DFT results

According to GGA-PBEsol, TiSiGe (Pnma) has an E_form of -0.41 eV/atom.
According to r²SCAN, cubic GeSe has a K_0 of 60 GPa. In experiments on GeSe (Pnma), the bulk modulus is 37.9 GPa.
According to GGA-PBEsol, AuSbO₂ (R-3m) (at a pressure of 2.5 GPa) (remark: doubtful) has a DOS near E_F (about ±0.2 eV) of 0.084 states/eV per atom.
At the GGA-PBE level, GaScSi2O7 (C2) (remark: doubtful: it includes the strain energy of another functional's geometry) shows an E_form of -2.67 eV/atom.
According to GGA-PBE, ordered Ta₀.₅Nb₀.₅MoP₂ (P3m1) has a mean atomic volume of 15.3 Å³/atom.
According to HSE, PbCdSeTe (R3m) (-1.5% isotropic strain within the (0001) plane) has a calculated minimum direct energy gap of 1.290 eV.
According to GFN1-xTB (tight binding), WTi₂SnS₈ (C2/m) (-1% strain applied along the [001] axis) has a mean atomic volume of 18.5 Å³/atom.
At the PET-OMat-S (machine-learned potential) level, ErYGaCd (F-43m) shows an E_form of -0.46 eV/atom.
At the GGA-PBEsol level, ordered Mg₀.₃₇₅Zn₀.₆₂₅O (P3m1) (12% unlike-species pairs, P3m1 ordering) shows a density of 4.617 g/cm3, a ⟨d_NN⟩ of 1.973 Å, an a-axis lattice constant of 3.256 Å and a cell length c of 20.68 Å.
At the rigid-ion Morse (force field) level, BaSrZrSnO₆ (Pmmm) shows a mean atomic volume of 14.2 Å³/atom.
At the rev-vdW-DF2 level, SnPbSeTe (R3m) (-3.6% strain applied along the [0001] axis) shows an a-axis lattice constant of 4.490 Å, a cell length c of 20.93 Å, a density of 7.260 g/cm3, a ⟨d_NN⟩ of 3.077 Å, a shortest Sn–neighbor distance in the first coordination shell of 3.027 Å and a longest center-to-vertex distance in the Sn coordination polyhedron of 3.167 Å.
According to r²SCAN, a freestanding sheet of MoSSe (remark: without LO-TO splitting) has an ω_max(Γ) of 379 1/cm.
At the GGA-PBE level, RuPdGe₂ (P2₁) (-2.4% isotropic strain within the (001) plane) shows a mean atomic volume of 15.0 Å³/atom.
According to GGA-PBEsol, InGa2PBi2 (I-4m2) (-3% biaxial strain in the (001) plane) (remark: doubtful: the average over energy may be far from the value at the Fermi level itself, and can even change the other way) has a DOS near E_F (about ±0.2 eV) of 0.193 states/eV per atom.
According to DFT-LDA, CuAl (P-6m2) (-2.25% axial strain along [0001] at fixed cross-section) (remark: without LO-TO splitting) has an ω_max(Γ) of 345 1/cm.
At the r²SCAN level, HfMoSe2Te2 (P2/m) shows a DOS near E_F (about ±0.2 eV) of 0.625 states/eV per atom.